When Zn2La (Imma) is measured, the formation enthalpy is -101 kJ/mol (give or take 0.061, at 298 K, by solution calorimetry in tin). Calculations on Zn2La (Fd-3m) with DFT (PBEsol) yield a formation enthalpy of -0.32 eV/atom.

With MS2, we obtain for ordered MgTe$_{0.5}$Se$_{2.5}$ (C2/c) (remark: doubtful: it includes the strain energy of another functional's geometry) a formation enthalpy of -0.56 eV/atom.

Calculations on Hf$_{3}$SeTe$_{5}$ (P3m1) with mBEEF (remark: doubtful: it includes the strain energy of another functional's geometry) yield a formation enthalpy of -0.94 eV/atom.

Calculations on Se$_{4}$Ti$_{5}$ (I4/m) with HSE06 hybrid DFT yield a formation enthalpy of -1.16 eV/atom.

With DFT (PBEsol), we obtain for MgNi$_{6}$Mn (P$\bar{6}$m2, No. 187) a formation enthalpy of -0.05 eV/atom.

With r2SCAN meta-GGA, we obtain for GeNi$_{2}$Pt (I-4m2) a formation enthalpy of -0.24 eV/atom.

With PET-MAD-S 1.6 (machine-learned potential), we obtain for Ge$_{2}$TaTi$_{6}$ (P-62m) a formation enthalpy of -0.35 eV/atom.

With optB88-vdW, we obtain for ordered Hf$_{0.5}$Zr$_{0.5}$Fe$_{2}$ (P-3m1) (remark: doubtful: it includes the strain energy of another functional's geometry) a formation enthalpy of -0.30 eV/atom.

Calculations on Co$_{3}$Pd$_{2}$ (R-3m) (FM state) with SOGGA11 (remark: doubtful: it includes the strain energy of another functional's geometry) yield a formation enthalpy of 0.07 eV/atom.

Calculations on K2ZrTaO6 (Fm-3m) with RPA@r2SCAN yield a formation enthalpy of -2.75 eV/atom.

Calculations on Ir$_{7}$Ni (Fm-3m) with OFR2 (remark: doubtful: it includes the strain energy of another functional's geometry) yield a formation enthalpy of 0.04 eV/atom.

Calculations on Ca$_{4}$Pd$_{3}$PtZn$_{2}$ (C2) with PET-OMat-S (machine-learned potential) yield a formation enthalpy of -0.74 eV/atom.